Simulation summary

When tetragonal AlIn$_4$As$_5$ in I$\bar{4}$m2, No. 119 (using the In$_4$AlP$_5$ cell parameters) is calculated with LC-ωPBE, the calculated minimum direct band gap is 5.781 eV.
We ran RS-DDH+SOC on Pb2HfSnO6 in Imm2 and found that its calculated minimum direct band gap is 3.192 eV.
When rhombohedral Ga$_5$InBAs$_7$ in R3m, No. 160 ([0001] axis strained uniaxially by +1.5%) is calculated with HISS, the calculated minimum direct band gap is 0.403 eV, the ΔE vs. the undeformed cell is 2.566 meV atom⁻¹ and the uniaxial stress (tension positive) is 2.501 GPa.
When monoclinic Ga$_2$Fr$_2$P$_2$O in C2/m, No. 12 is calculated with r²SCAN+D3(BJ)-ATM, the calculated minimum direct band gap is 1.455 eV.
When half-Heusler IrNbGe ([111] axis strained uniaxially by +1.5%) is calculated with HSE06, the calculated minimum direct band gap is 1.925 eV.
When BeZnSeTe in R3m is calculated with HSE06, the calculated minimum direct band gap is 2.029 eV.
We ran LAK on tetragonal RbClF in I4/mmm, No. 139 and found that its calculated minimum direct band gap is 3.768 eV.
When rhombohedral zirconium disulfide in R$\bar{3}$m, No. 166 (under biaxial strain of -3% in the (0001) plane) is calculated with rev-vdW-DF2, the calculated minimum direct band gap is 1.502 eV.
In experiments on Se (P3121), the smallest direct gap is 1.95 eV (at an unstated temperature). We ran HSE06+D3(BJ) on trigonal selenium in P3$_1$21, No. 152 and found that its calculated minimum direct band gap is 1.231 eV.
In the lab, Mg2GeO4 (spinel, Fd-3m) shows an optical gap of 5.1 eV (film, spectroscopic ellipsometry). When Mg2GeO4 in Imma (+2% uniaxial strain along [001]) is calculated with HSE06, the calculated minimum direct band gap is 4.950 eV, the ΔE vs. the undeformed cell is 2.275 meV atom⁻¹ and the uniaxial stress (tension positive) is 3.518 GPa.
We ran HSE12 on tetragonal SnSi$_2$ in I$\bar{4}$m2, No. 119 and found that its calculated minimum direct band gap is 1.058 eV.
Experimentally, GeBi4Te7 (P-3m1) has a band gap of 0.22 eV (0 K, intrinsic conductivity against temperature). We ran optB86b-vdW on trigonal GeBi$_4$Te$_7$ in P$\bar{3}$m1, No. 164 and found that its calculated minimum direct band gap is 0.545 eV.